Simulation summary

DFT (r2SCAN) gives Cu2ZnSnS4 (#31) an E_f of -0.57 eV atom⁻¹. Measurements on Cu2ZnSnS4 (I-4) find a formation enthalpy of -467.6 kJ/mol. r2SCAN+rVV10 gives RbAlI3 (#14) a volume of 42.8 Å^3/atom. r2SCAN+rVV10 predicts that PaScRu2 (#225) has an E_f of -0.52 eV atom⁻¹. r2SCAN+U gives Y7BiMn8Te8O48 (P-1) (remark: the magnetic order is undecided) a magnetic moment per atom of 0.00 μB per atom. DFT (r2SCAN) gives BaRuGa3 (#221) a computed electronic band gap of 0.00 eV. PBEsol, on the structure from HSE06, of the electrons alone, at long wavelengths predicts that BaSrLaBiO6 (#2) has a n_PBEsol of 2.173 and an optical birefringence from the PBEsol functional of 0.024. DFT (r2SCAN) gives Ca3PbTi4O12 (#6) a calculated density of 5.13 g cm⁻³, a formation energy ΔE_cp relative to the most competing phases of 19 meV per atom and an E_coh of 6.30 eV atom⁻¹. the study of adsorption in HSE06 (starting from r2SCAN's structures) predicts that a (100)-oriented surface of BaCaZr2O6 (#44) has a F adsorption energy (HSE06) of 0.45 eV. DFT (r2SCAN) predicts that ThSb (#225) has an E_f of -1.09 eV atom⁻¹. GW (G0W0@r2SCAN) predicts that V2O5 (#62) has a computed electronic band gap of 3.78 eV. In the lab, V2O5 (orthorhombic Pmmn) shows an optical gap of 2.08 eV (powder, 300 K, UV-vis diffuse reflectance). r2SCAN+rVV10 predicts that Ag6CdBr8 (#225) has a calculated density of 6.20 g cm⁻³, a formation energy ΔE_cp relative to the most competing phases of 3 meV per atom and an E_coh of 2.70 eV atom⁻¹. DFT (r2SCAN) predicts that FeSi2 (#225) has a largest site-resolved magnetic moment of 0.93 μ_B, a magnetization of 0.00 T, a magnitude of the spin polarisation of the Fermi-level density of states of 0.00 % and an E(lowest non-FM order) − E(FM) of -14 meV per magnetic atom. r2SCAN+rVV10 gives BiSb3Te3 (#166) a modulus of rigidity of 22 GPa and an E of 53 GPa. RPBE predicts that a (0001)-oriented surface of AlTi2V2N3 (#194) (slab: large) has a RPBE ΔE_ads(*O) of -2.026 eV. hybrid DFT (HSE06) predicts that BaAs2Se4 (#14) has a computed electronic band gap of 1.59 eV. HSE06+D3 gives Li2BaGeO4 (#121) a magnetic moment per atom of 0.00 μB per atom.